Simulation summary

RhIn$_{2}$ (Fm-3m)
functional: M06-SX
avg. Fermi velocity v$_{F}$: 12.31 10⁵ m/s

barium triselenide (P-42$_{1}$m), +3.6% axial strain in the [100] direction
functional: sX-LDA
calculated band-gap energy: 1.35 eV
observed: unstrained BaSe3 (P-421m): band gap 1.6 eV (powder, optical absorption edge)

Ge3SeTe2 (Immm)
functional: PET-OMAD-S (machine-learned potential)
wavenumber of the lowest-lying optical phonon at the Brillouin zone centre (negative if imaginary): -99.13 cm^-1

Cs2P2SO5 (Imm2)
functional: HISS
calculated band-gap energy: 6.30 eV

In$_{3}$GaS$_{3}$Se$_{3}$ (R3), (0001) plane strained biaxially by -3%
functional: SOGGA
wavenumber of the lowest-lying optical phonon at the Brillouin zone centre (negative if imaginary): 43.06 cm^-1

bromine monochloride (Cmcm), (100) plane strained biaxially by -1%
functional: PBEsol+D4
remark: doubtful: it relaxed to a cell whose proportions differ from the given one's by over 8%
wavenumber of the lowest-lying optical phonon at the Brillouin zone centre (negative if imaginary): 47.10 cm^-1

Ta4NiCo (I422), +1% uniaxial strain along [001]
functional: PBEsol+DMFT
largest local d moment surviving at long times in the paramagnet: 0.072 Bohr magnetons
highest instantaneous on-site magnetic moment of the d electrons: 1.443 Bohr magnetons
mass enhancement factor: 1.056

BaIr$_{2}$Cd (R-3m)
functional: rMS-RPBEl
remark: doubtful
avg. Fermi velocity v$_{F}$: 2.651 10⁵ m/s

La$_{2}$Au (Fm-3m)
functional: PBEsol
remark: without LO-TO splitting
highest phonon wavenumber at q = 0 (without LO–TO splitting): 94 cm^-1

Ca$_{2}$Ni$_{3}$ (P-3m1)
functional: PET-OMat-S (machine-learned potential)
wavenumber of the lowest-lying optical phonon at the Brillouin zone centre (negative if imaginary): 86.97 cm^-1

GaSnSe$_{3}$ (P-31m), (0001) plane strained biaxially by +1.5%
functional: HISS
calculated lowest direct band-gap energy E$_{dir}$: 1.219 eV

SnGe (R-3m), at 0.5 GPa
functional: MS0
atomic volume: 28.6 Å^3/atom

wurtzite aluminum phosphide (P6$_{3}$mc), P = 6 GPa
functional: PBEsol
wavenumber of the lowest-lying optical phonon at the Brillouin zone centre (negative if imaginary): 85.44 cm^-1
mean κ$_{lat}$ (T = 300 K): 65.82 W/m·K
κ$_{lat}$ ⊥ c at 300 K: 65.47 W/m·K
κ$_{L}$ along the c axis at 300 K: 66.52 W/m·K
average lattice thermal conductivity of the isotopically pure crystal at 300 K: 65.82 W/m·K
observed: AlP (F-43m) at ambient pressure: thermal conductivity 0.9 W/(cm K) (300 K); AlP (zincblende, F-43m) at ambient pressure: thermal conductivity 90 W/(m K) (298 K)

BaTiS3 (R-3c)
functional: MS1
remark: doubtful
average electron effective mass: 0.31 mₑ

alpha-yttrium dicarbide, +2% biaxial strain in (001), no Poisson relaxation
functional: PET-OMat-S (machine-learned potential)
energy relative to the unstrained structure: 8.133 meV atom⁻¹
mean in-plane stress (negative in compression): 4.478 GPa

NbTiSi$_{4}$ (C2/m)
functional: r2SCAN
near-Fermi-level density of states (DOS, window half-width ≈ 0.2 eV): 0.439 states/eV per atom
polarization-averaged intraband plasma energy: 5.452 eV
orientationally averaged ρλ figure of merit: 11.04 10⁻¹⁶ Ω m²

Ba$_{2}$Zn$_{2}$BiSbF$_{2}$ (P4mm)
functional: r2SCAN+rVV10+SOC
atomic volume: 24.1 Å^3/atom

CdZnSe$_{2}$ (Pmc2$_{1}$)
functional: PBEsol
remark: without LO-TO splitting
highest phonon wavenumber at q = 0 (without LO–TO splitting): 217 cm^-1

RhAl$_{3}$ (Pm-3n)
functional: SOGGA11
near-Fermi-level density of states (DOS, window half-width ≈ 0.2 eV): 0.178 states/eV per atom
polycrystalline shear modulus in the Voigt-Reuss-Hill approximation: 78.88 GPa
isotropic Young's modulus in the Voigt–Reuss–Hill (VRH) scheme: 195.6 GPa
elastic tensor component C$_{11}$: 242.3 GPa
elastic tensor component C$_{12}$: 66.89 GPa
elastic tensor component C$_{44}$: 73.48 GPa

CdSiPSb (I2$_{1}$2$_{1}$2$_{1}$), fixed CdSiPAs cell
functional: HSE06
calculated lowest direct band-gap energy E$_{dir}$: 1.074 eV

Si$_{2}$SeS$_{3}$ (C2)
functional: PET-OMAD-S+D3(BJ) (machine-learned potential)
atomic volume: 21.1 Å^3/atom

chlorine (Cmce), P = 2 GPa
functional: r2SCAN+D3(BJ)
atomic volume: 23.2 Å^3/atom
observed: Cl (Cmce) at ambient pressure: volume 29.05 Å³/atom (diffraction)

YNi$_{4}$Sn (Cmmm)
functional: BLYP
near-Fermi-level density of states (DOS, window half-width ≈ 0.4 eV): 0.786 states/eV per atom

BaCuSn2Ge (I4mm)
functional: HSE06
near-Fermi-level density of states (DOS, window half-width ≈ 0.4 eV): 0.228 states/eV per atom
frequency of the highest optical mode at Γ in the computed cell: 190.8 cm^-1
mixing energy relative to BaCuSn$_{3}$ and BaCuGe$_{3}$ in the I4mm structure: 8.613 meV atom⁻¹

Zr$_{5}$Li (P4/mmm)
functional: HSE06
atomic volume: 22.5 Å^3/atom

beta-mercury sulfide
functional: HSE06
calculated band-gap energy: 0.21 eV
observed: HgS (F-43m): optical gap 0.54 eV (film, absorption edge from transmission and reflection)

Pb2SnSe2Te (P-3m1), +4.5% biaxial strain in the (10-10) plane
functional: LDA
calculated band-gap energy: 0.00 eV

SrHfSb (I4/mmm)
functional: SG4
near-Fermi-level density of states (DOS, window half-width ≈ 0.2 eV): 0.890 states/eV per atom
polycrystalline shear modulus in the Voigt-Reuss-Hill approximation: 30.13 GPa
isotropic Young's modulus in the Voigt–Reuss–Hill (VRH) scheme: 74.43 GPa
elastic tensor component C$_{11}$: 88.85 GPa
elastic tensor component C$_{12}$: 44.66 GPa
elastic tensor component C$_{13}$: 29.86 GPa

Sr$_{2}$CuO$_{2}$F (R-3m)
functional: WC
remark: doubtful: it includes the strain energy of another functional's geometry
formation enthalpy: -2.46 eV atom⁻¹

RuPtGeSi (Pmc2$_{1}$)
functional: PBEsol
bulk modulus: 198 GPa

SrPtO3 (Cmcm)
functional: HSE06
remark: doubtful
hole effective mass (harmonic mean over directions): 1.874 mₑ

Nb$_{3}$Zn (Pm-3m), fixed Zr$_{3}$Zn cell
functional: PBEsol
near-Fermi-level density of states (DOS, window half-width ≈ 0.2 eV): 1.505 states/eV per atom
avg. Fermi velocity v$_{F}$: 2.932 10⁵ m/s
polarization-averaged intraband plasma energy: 5.433 eV
orientationally averaged ρλ figure of merit: 6.678 10⁻¹⁶ Ω m²